Computed values

Compound  Space group  expt.  Theory  Calculated energy gap [eV]
orthorhombic YLuO2I2  Pmma  -  HSE06+D3  4.31
orthorhombic Ta2LuCaN4  Pnnm  -  r2SCAN meta-GGA  0.00
triclinic Ti2Cu5I13  P1  -  r²SCAN+rVV10  0.41
triclinic Hg3TeBr6  P1  -  r²SCAN+rVV10  1.33
TlBiP2S6  P21  band gap 1.81 eV (optical)  HSE06 hybrid DFT  2.47
SrRu2Ge2  P4/nmm  -  r2SCAN meta-GGA  0.00
cubic Hg3Te2At2  I213  -  HSE06 hybrid DFT  2.04
triclinic AuHg2AgO4  P-1  -  HSE06 hybrid DFT  1.78
orthorhombic Sn2InNa  P212121  -  HSE06 hybrid DFT  0.49
orthorhombic HfPbF6  Cmme  -  HSE06 hybrid DFT  6.71
Co2TaSn  Fm-3m  -  r2SCAN meta-GGA  0.00
Cs2HgSnTe4  I-42m  -  DD-RSH-CAM with spin-orbit coupling  1.43